Mn-Co-Pt compound Mn3Co4Pt (P-4m2), Ga_{Co} defect (site 3 of 3), 1/16 substitution by DFT (r2SCAN) (remark: doubtful) -> largest atomic spin magnetic moment 3.955 μ_B
Cu4MnSe4 (I-42m), (001) surface, 5.6 Å film by hybrid DFT (HSE06) -> largest atomic spin magnetic moment 4.093 μ_B
perovskite InCrO3, (001) surface, film thickness 7.7 Å by LDA+U (remark: not the ground state) -> largest atomic spin magnetic moment 2.844 μ_B
K3F2Br (Immm), Te_{Br} defect, 1/5 substitution by DFT (r2SCAN) (remark: doubtful: two programs disagree under PBEsol) -> largest atomic spin magnetic moment 0.748 μ_B
Na3MoO3F3 (R3), Va_{F}^0 defect, supercell of 30 atoms by DSH (remark: doubtful: the result may have an error that comes from the set-up or the analysis) -> largest atomic spin magnetic moment 0.435 μ_B
Cs3Cl2Br (P-3m1), O substituting for Cl, 1 in 8 by DFT (PBEsol) (remark: doubtful: two programs disagree under PBEsol) -> largest atomic spin magnetic moment 0.963 μ_B
NiWO4 (nickel tungsten oxide) (C2/m) by LDA+U -> largest atomic spin magnetic moment 1.685 μ_B [experimental value: NiWO4 (P2/c): ordered moment = 2.25 μB (for Ni, by neutron diffraction, on a single crystal)]
triclinic CaGe2O5, Na_{Ge} defect (site 1 of 3), 1/8 substitution by DFT (r2SCAN) (remark: doubtful: two programs disagree under PBEsol) -> largest atomic spin magnetic moment 0.753 μ_B
KRuTeO6 (P312) by hybrid DFT (HSE06) (remark: not the ground state) -> largest atomic spin magnetic moment 1.804 μ_B
FeCl3 (iron chloride) (P1) by r2SCAN+D3(BJ) -> largest atomic spin magnetic moment 3.795 μ_B [experimental value: FeCl3 (R-3): ordered moment = 4.3 μB (for Fe, 4.2 K)]
Cs2VF4 (cesium vanadium fluoride) (I4/mmm) by vdW-DF-C09 (remark: not the ground state) -> largest atomic spin magnetic moment 2.705 μ_B
MgCrP2O7 (C2) by TASK -> largest atomic spin magnetic moment 3.880 μ_B
gamma-MnO2 (C2/m), (001) surface, film thickness 19.6 Å by HISS (remark: not the ground state) -> largest atomic spin magnetic moment 2.799 μ_B
AgFeS2 (silver iron sulfide) (I-42d) by vdW-DF-cx -> largest atomic spin magnetic moment 3.171 μ_B
KSmPdO3 (potassium samarium palladium oxide) (C2/m) by HLE17 -> largest atomic spin magnetic moment 5.190 μ_B
Sr2MnGe2O7 melilite by AM05 -> largest atomic spin magnetic moment 4.447 μ_B [experimental value: ordered moment = 3.99 μB (for Mn, 2.5 K, neutron powder diffraction)]